First-principles data

Experiment gives RbCuC2 (P42/mmc) a highest zone-centre phonon of 1949 cm⁻¹ (powder, FT-Raman). Within r2SCAN, β-RbCuC2 (remark: without LO-TO splitting) is found to have a top optical phonon of 1988 cm⁻¹.
Within r2SCAN, WGe2 [I4/mmm, tetragonal] (uniaxially strained by -0.75% along [100]) is found to have a density of states within about 0.2 eV of the Fermi level of 0.215 states/eV per atom, a mean Fermi velocity of 4.670 10⁵ m/s, an energy relative to the unstrained cell of 0.826 meV/atom and a uniaxial stress, positive in tension of -2.291 GPa.